formula	symmetry	case	functional	result	experiment
FeSi-type OsSi	P2<sub>1</sub>3, #198	-	PBEsol	lattice constant a 4.744 Å	a = 4.729 Å (cubic FeSi type, 300 K)
rock salt AgBr	Fm-3m, #225	-	rev-vdW-DF2	TO phonon at Γ 84.8 cm⁻¹	zone-centre TO phonon = 79 cm⁻¹ (NaCl type)
double perovskite Ca<sub>3</sub>WO<sub>6</sub>	-	-	PBEsol	energy of formation -2.90 eV/atom	formation enthalpy = -2930.5 kJ/mol, or -3.0372 eV/atom (298 K)
NiPS3	C2/m	on the r2SCAN+rVV10 structure	GLLB-SC	calculated least direct gap 2.30 eV	band gap = 1.6 eV (monoclinic, approximate)
orthorhombic CaZrO<sub>3</sub>	-	-	r²SCAN0	elastic constant C33 285 GPa; elastic constant C44 90.1 GPa; elastic constant C66 102 GPa	-
Re<sub>4</sub>Si<sub>7</sub>	Cm, #8	on the r2SCAN structure	PBEsol+DMFT at 600 K with a fixed double counting, paramagnetic	calculated band gap 0.00 eV	ReSi1.75 (alloy, triclinic, P1): band gap = 0.12 eV (298 K, indirect, optical measurements)
scheelite-type KIO<sub>4</sub>	-	-	HSE06+D3	calculated band gap 4.59 eV	-
zinc blende GaN	F-43m, #216	-	HSE06	TO phonon at Γ 550 cm⁻¹	zone-centre TO phonon = 558 cm⁻¹ (zincblende, 300 K, Raman scattering)
CsTmZnTe<sub>3</sub>	Cmcm, #63	-	LAK	volume 37.6 Å³/atom	volume = 34.86 Å³/atom (153 K, diffraction)
defect chalcopyrite CdGa2S4	I-4	-	r²SCANh	calculated band gap 3.35 eV	band gap = 3.44 eV (defect chalcopyrite, 298 K)
dolomite CaMg(CO3)2	R-3	-	HSE06	energy of formation -2.24 eV/atom	formation enthalpy = -557.6 kcal/mol (dolomite, 298 K)
Zn<sub>2</sub>SiO<sub>4</sub>	R-3, #148	-	r²SCAN+D3	volume 12.3 Å³/atom	volume = 12.42 Å³/atom (diffraction)